formula & symmetry & system & theory & remark & result & measured \\
\hline
tetragonal ordered CsPbBr$_{0.5}$Cl$_{2.5}$ & #139 & - & PET-OMAD-S+D3(BJ) (machine-learned potential) & - & shear modulus (Hill average) 9.82 GPa; Young's modulus (Hill average) 26.18 GPa; highest zone-centre vibration of the computed cell 272.7 cm⁻¹ & - \\
tetragonal LaCuOS & #129 & (100) facet, 8.0 Å thick film & RPBE & doubtful: it includes the strain energy of another functional's geometry & surface energy 0.53 J/m2 & - \\
trigonal tungsten tin sulfide W$_{2}$SnS$_{6}$ & #156 & As atom occupying a S lattice site (AsS) (site 3 of 6), on 1 of 24 sublattice sites & PBE+D3(BJ) & - & density of states within about 0.4 eV of the Fermi level 0.136 states/eV per atom & - \\
monoclinic ordered CuBr$_{0.5}$Cl$_{0.5}$ & #8 & - & r2SCAN & doubtful: it includes the strain energy of another functional's geometry & formation energy -0.48 eV/atom & - \\
filled skutterudite LaFe$_{4}$P$_{12}$ & - & neutral P vacancy defect (VP), 34 atoms per supercell, pure elements as reference & PBEsol & - & formation energy 3.39 eV & - \\
orthorhombic ordered Ge$_{0.5}$Si$_{0.5}$O$_{2}$ & #31 & (100) facet, 4.2 Å thick film & PBE & - & electron affinity 6.62 eV & - \\
osbornite (TiN) & - & (001) facet, 4.2 Å thick film & PBE & - & surface energy 1.37 J/m2 & - \\
rhombohedral sodium chromium selenide NaCrSe$_{2}$ & #166 & Sb atom occupying a Se lattice site (SbSe), on 1 of 14 sublattice sites & PBEsol & - & net spin moment of the cell 20 μB; largest spin moment on one atom 2.782 μB & - \\
TiS & - & (10-10) film, about 8 Å thick & RPBE & - & calculated band gap 0.00 eV & - \\
tetragonal intermetallic RuIn$_{3}$ & #136 & (001) facet, 3.6 Å thick film & PBE & - & ionization energy 4.00 eV & - \\
hexagonal intermetallic AgAl & #187 & (11$\bar{2}$0) facet, 5.8 Å thick film & PBEsol & - & work function 4.11 eV & - \\
Nb$_{2}$AlC MAX phase & #194 & (10$\bar{1}$0) facet, 5.4 Å thick film & PBE & - & surface energy 2.58 J/m2 & - \\
TaNbC & P3m1 & neutral Ta vacancy, 27-atom cell, from the pure elements & r2SCAN & - & formation energy 5.08 eV & - \\
Sb2Se2Te & - & sheet & HSE06 & - & calculated widest gap near the Fermi level 1.194 eV; calculated gap between filled and empty levels 1.194 eV & - \\
ordered AlTe$_{0.5}$Se$_{0.125}$S$_{0.375}$ & - & neutral Se on the Te site (SeTe) (site 1 of 2) in a sheet, supercell of 32 atoms & PBEsol & doubtful & electron affinity 3.92 eV & - \\
tetragonal ordered Sn$_{0.0625}$Ge$_{0.0625}$Si$_{0.875}$ & #111 & Ga atom occupying a Si lattice site (GaSi) (site 5 of 5), on 1 of 28 sublattice sites & PW91 & doubtful: it includes the strain energy of another functional's geometry & substitution energy 0.36 eV & - \\
Hf3ZrMo2N6 & R3 & Na substituting for Zr, 1 in 4 & r2SCAN & - & lattice constant a 5.312 Å; lattice constant c 16.89 Å; mean distance from the doped site to its 6 nearest neighbours 2.368 Å; change in volume per atom 0.638 % & - \\
monoclinic titanium tin selenide Ti$_{2}$Sn$_{3}$Se$_{10}$ & #12 & - & LDA & - & density of states within about 0.4 eV of the Fermi level 0.327 states/eV per atom & - \\
trigonal intermetallic Ag$_{3}$In & #164 & neutral Ag on the In site (AgIn), supercell of 36 atoms & r2SCAN & - & mean outward shift of the defect site's first shell of neighbours -0.030 Å; largest shift of a host atom 0.049 Å & - \\
ordered BiSbSe$_{1.75}$S$_{0.25}$Te & - & free-standing 2D crystal & r2SCAN & doubtful & electron affinity 4.68 eV & - \\
black As & - & free-standing 2D crystal, 4-layer slab & PBEsol+D3(BJ) & doubtful: the k-mesh, or the interpolation on it, may be too coarse & work function 4.38 eV & As (R-3m): work function 3.75 eV (flagged relatively uncertain, photoemission) \\
TaSnS4 & P2/m & sheet, 1 layer & LDA & - & density of states within about 0.2 eV of the Fermi level 0.414 states/eV per atom & - \\
cubic intermetallic Ru$_{3}$Pt & #221 & (111) facet, 4.4 Å thick film & PET-OMAD-S (machine-learned potential) & - & surface energy 2.12 J/m2 & - \\
cubic Ca$_{6}$AsNSb$_{2}$ & #225 & - & WC & doubtful: the cell and its end members may not have kept one structure & energy of mixing from Ca3NSb and Ca3AsSb in the Pm-3m structure -14.26 meV/atom & - \\
WSSe & P-3m1 & sheet, 2 layers & MACE-MPA-0+D3(BJ) (machine-learned potential) & - & cleavage energy 0.47 J/m2 & - \\
yttrium nitride YN & - & thin (001)-oriented layer, roughly 15 Å in thickness, outermost Y sites occupied by La & PBEsol & - & ionization energy 2.05 eV & - \\
tetragonal cerium oxide CeO$_{2}$ & #141 & (100) facet, 4.2 Å thick film & LDA & - & ionization energy 5.71 eV & CeO2 (Fm-3m): ionisation energy 7.6 eV (film, (100) face, photoelectron spectroscopy) \\
monoclinic InGa$_{2}$AsP$_{2}$ & #9 & - & GFN1-xTB (tight binding) & - & longitudinal speed of sound in a polycrystal 4.931 km/s; transverse speed of sound in a polycrystal 2.659 km/s; elastic Debye temperature 307.9 K & - \\
orthorhombic yttrium indium nitride Y$_{4}$InN$_{5}$ & #71 & (010) facet, 4.8 Å thick film & optB88-vdW & doubtful: it includes the strain energy of another functional's geometry & surface energy 1.10 J/m2 & - \\
monoclinic intermetallic Ag$_{2}$Ni$_{2}$Cd$_{3}$Sn$_{3}$ & #6 & - & PBE & - & density of states within about 0.4 eV of the Fermi level 0.375 states/eV per atom & - \\
ordered AlTe$_{0.5}$Se$_{0.5}$ & - & As atom occupying a Se lattice site (AsSe) in a sheet, on 1 of 9 sublattice sites & PBEsol & doubtful & ionization energy 5.20 eV & - \\
trigonal Si$_{2}$CGe & #156 & (11$\bar{2}$0) facet, 8.6 Å thick film & LDA & - & mean distance to the nearest neighbour 2.048 Å; distance between the film's outermost nuclei 8.521 Å; shortest distance between two atoms 1.750 Å & - \\